## ScFe2Si2 [Pbcm]
r²SCAN results
largest atomic magnetic moment: 2.20 μ_B
saturation magnetization: 0.00 T
FM stabilisation energy against the most favourable competing order: -94 meV per magnetic atom

## Na₆Ni₃MnSb₂O₁₂ [P2]
r2SCAN+U results
remark: the magnetic order is undecided
largest atomic magnetic moment: 4.25 μ_B
saturation magnetization: 0.13 T
FM stabilisation energy against the most favourable competing order: -1 meV per magnetic atom

## MnH6C2P2O6 [P-1]
r²SCAN results
remark: the magnetic order is undecided
largest atomic magnetic moment: 4.19 μ_B
saturation magnetization: 0.36 T
FM stabilisation energy against the most favourable competing order: -1 meV per magnetic atom

## NaEu2S3 [Immm]
r²SCAN results
largest atomic magnetic moment: 6.49 μ_B
saturation magnetization: 1.04 T
magnitude of the spin polarisation P at the Fermi energy: 100 %
FM stabilisation energy against the most favourable competing order: 8 meV per magnetic atom

## TiFeAs [P-62m]
r²SCAN results
largest atomic magnetic moment: 2.19 μ_B
saturation magnetization: 0.00 T
magnitude of the spin polarisation P at the Fermi energy: 0.00 %
FM stabilisation energy against the most favourable competing order: -84 meV per magnetic atom

## AgMn₃Cl₈ [C2/m]
r2SCAN+rVV10 results
remark: the magnetic order is undecided
largest atomic magnetic moment: 4.42 μ_B
saturation magnetization: 0.60 T
FM stabilisation energy against the most favourable competing order: 2 meV per magnetic atom

## Sc5P3 [P63/mcm]
r2SCAN+rVV10 results
remark: the magnetic order is undecided
largest atomic magnetic moment: 0.21 μ_B
saturation magnetization: 0.00 T
magnitude of the spin polarisation P at the Fermi energy: 0.00 %
FM stabilisation energy against the most favourable competing order: -4 meV per magnetic atom

## NiMn₂Ti₃(PO₄)₆ [R3]
r2SCAN+U results
remark: the magnetic order is undecided
largest atomic magnetic moment: 4.35 μ_B
saturation magnetization: 0.32 T
FM stabilisation energy against the most favourable competing order: -1 meV per magnetic atom

## TbTi₂Ga₄ [I4/mmm]
r²SCAN results
remark: 4f moments left out
largest atomic magnetic moment: 0.77 μ_B
saturation magnetization: 0.00 T
magnitude of the spin polarisation P at the Fermi energy: 0.00 %
FM stabilisation energy against the most favourable competing order: -13 meV per magnetic atom

## Fe₅B₃ [I4/mcm]
r²SCAN results
largest atomic magnetic moment: 2.43 μ_B
saturation magnetization: 1.89 T
magnitude of the spin polarisation P at the Fermi energy: 19 %
FM stabilisation energy against the most favourable competing order: 103 meV per magnetic atom

## Ti₃InN [Pm-3m]
r²SCAN results
largest atomic magnetic moment: 0.39 μ_B
saturation magnetization: 0.00 T
magnitude of the spin polarisation P at the Fermi energy: 0.00 %
FM stabilisation energy against the most favourable competing order: -16 meV per magnetic atom

## Mg₄Fe₃GaO₄(BO₃)₄ [Pm]
r2SCAN+U results
largest atomic magnetic moment: 3.98 μ_B
saturation magnetization: 0.00 T
FM stabilisation energy against the most favourable competing order: -17 meV per magnetic atom

## Lu₅Se₄ [R-3m]
r²SCAN results
largest atomic magnetic moment: 0.06 μ_B
saturation magnetization: 0.02 T
magnitude of the spin polarisation P at the Fermi energy: 1 %

## Cu₂MnS₃ [Fdd2]
r²SCAN results
largest atomic magnetic moment: 3.64 μ_B
saturation magnetization: 0.32 T
magnitude of the spin polarisation P at the Fermi energy: 91 %
FM stabilisation energy against the most favourable competing order: 58 meV per magnetic atom

## Ruddlesden-Popper Sr₄Fe₃O₁₀
r²SCAN results
remark: the magnetic order is undecided
largest atomic magnetic moment: 3.28 μ_B
saturation magnetization: 0.67 T
magnitude of the spin polarisation P at the Fermi energy: 41 %
FM stabilisation energy against the most favourable competing order: 1 meV per magnetic atom

## FeZrSbO6 [P312]
r2SCAN+U results
largest atomic magnetic moment: 4.02 μ_B
saturation magnetization: 0.00 T
FM stabilisation energy against the most favourable competing order: -3 meV per magnetic atom

## Ti₃Pt₂Zn [Pmma]
r²SCAN results
largest atomic magnetic moment: 0.71 μ_B
saturation magnetization: 0.00 T
magnitude of the spin polarisation P at the Fermi energy: 0.00 %
FM stabilisation energy against the most favourable competing order: -17 meV per magnetic atom

## La3VO6 [Cmc21]
r2SCAN+U results
remark: the magnetic order is undecided
largest atomic magnetic moment: 1.44 μ_B
saturation magnetization: 0.15 T
FM stabilisation energy against the most favourable competing order: 0.0 meV per magnetic atom

## MnSn(PO4)2 [P21/m]
r2SCAN+U results
largest atomic magnetic moment: 4.17 μ_B
saturation magnetization: 0.00 T
FM stabilisation energy against the most favourable competing order: -3 meV per magnetic atom

## CaMnTe₂ [P-4m2]
r²SCAN results
largest atomic magnetic moment: 4.41 μ_B
saturation magnetization: 0.00 T
FM stabilisation energy against the most favourable competing order: -42 meV per magnetic atom

## TiCrC2 [R-3m]
r²SCAN results
remark: the magnetic order is undecided
largest atomic magnetic moment: 1.77 μ_B
saturation magnetization: 0.55 T
magnitude of the spin polarisation P at the Fermi energy: 70 %
FM stabilisation energy against the most favourable competing order: 1 meV per magnetic atom

## Sc₄Mg₃Al [P4/mmm]
r²SCAN results
remark: the magnetic order is undecided
largest atomic magnetic moment: 0.20 μ_B
saturation magnetization: 0.05 T
magnitude of the spin polarisation P at the Fermi energy: 16 %
FM stabilisation energy against the most favourable competing order: 0.0 meV per magnetic atom

## AgCrSe2 [R3m]
r²SCAN results
largest atomic magnetic moment: 2.93 μ_B
saturation magnetization: 0.00 T
FM stabilisation energy against the most favourable competing order: -2 meV per magnetic atom
experiment: ordered moment = 2.58 μB (layered R3m, ordered Ag, for Cr, 1.5 K, neutron powder diffraction), saturation moment per atom = 0.7 μB (hexagonal delafossite-type, polar R3m, single crystal, in a saturating field, pulsed-field magnetization)

## Ce₄As₃ [I-43d]
r²SCAN results
remark: the magnetic order is undecided
largest atomic magnetic moment: 1.26 μ_B
saturation magnetization: 0.42 T
magnitude of the spin polarisation P at the Fermi energy: 20 %

## Hf₂AuAl₃ [R-3m]
r²SCAN results
largest atomic magnetic moment: 0.21 μ_B
saturation magnetization: 0.07 T
magnitude of the spin polarisation P at the Fermi energy: 2 %
FM stabilisation energy against the most favourable competing order: 6 meV per magnetic atom

## Nd₃Co₁₃B₂ [P6/mmm]
r²SCAN results
remark: 4f moments left out; the magnetic order is undecided
largest atomic magnetic moment: 1.93 μ_B
saturation magnetization: 0.84 T
magnitude of the spin polarisation P at the Fermi energy: 58 %
FM stabilisation energy against the most favourable competing order: 3 meV per magnetic atom
experiment: ordered moment = 1.5 μB (for Nd, 295 K, 2e site, neutron diffraction), saturation moment per atom = 1.16 μB

## güggenite (Cu₂MgO₃)
r2SCAN+U results
largest atomic magnetic moment: 0.63 μ_B
saturation magnetization: 0.00 T
FM stabilisation energy against the most favourable competing order: -85 meV per magnetic atom
experiment: ordered moment = 0.32 μB (for Cu)

## Ca₂V₃O₈ [C2/m]
r2SCAN+U results
remark: the magnetic order is undecided
largest atomic magnetic moment: 0.81 μ_B
saturation magnetization: 0.22 T
FM stabilisation energy against the most favourable competing order: 0.0 meV per magnetic atom

## Na₂HgF₆ [Pnnm]
r²SCAN results
largest atomic magnetic moment: 0.58 μ_B
saturation magnetization: 0.16 T
FM stabilisation energy against the most favourable competing order: 2 meV per magnetic atom

## Bi2MnSe4 [C2/m]
r2SCAN+rVV10 results
largest atomic magnetic moment: 4.38 μ_B
saturation magnetization: 0.00 T
FM stabilisation energy against the most favourable competing order: -14 meV per magnetic atom
experiment: ordered moment = 3.45 μB (single crystal, for Mn, 4.2 K, single-crystal neutron diffraction)

## Li2US3 [C2/m]
r²SCAN results
remark: the magnetic order is undecided
largest atomic magnetic moment: 1.91 μ_B
saturation magnetization: 0.19 T
magnitude of the spin polarisation P at the Fermi energy: 100 %
FM stabilisation energy against the most favourable competing order: 1 meV per magnetic atom

## Li₂Ni₃AlO₆ [C2]
r2SCAN+U results
largest atomic magnetic moment: 1.66 μ_B
saturation magnetization: 0.00 T
FM stabilisation energy against the most favourable competing order: -55 meV per magnetic atom